Computed values

formula & space group & system & theory & remark & result & measured \\
\hline
B$_4$NAsSb$_2$ & No. 38 & - & HSE06 & - & calculated energy band gap 0.00 eV & - \\
W3Ti2Si2C7 & R3m & at 1.5 GPa & BEEF-vdW & doubtful: the average over energy may be far from the value at the Fermi level itself, and can even change the other way & electronic density of states near the Fermi level (within about 0.4 eV) 0.406 states/eV per atom & - \\
Ti2WAl2 & P4/mbm & - & HSE12s & - & calculated energy band gap 0.00 eV & - \\
SrB$_2$S$_4$ & No. 87 & - & r2SCAN & - & conduction-band effective mass 0.46 m_e & - \\
HfAl$_{12}$ & No. 225 & - & HSE06 & - & calculated energy band gap 0.00 eV & - \\
W$_7$Ni & No. 229 & - & HSE06 & - & volume per atom 15.3 Å³/atom & - \\
K$_2$PtF$_6$ & No. 164 & - & vdW-DF-cx & - & volume per atom 15.0 Å³/atom & volume = 14.81 Å³/atom (diffraction) \\
ZrTi2C3 & Immm & - & r2SCAN & - & electronic density of states near the Fermi level (within about 0.2 eV) 0.133 states/eV per atom & - \\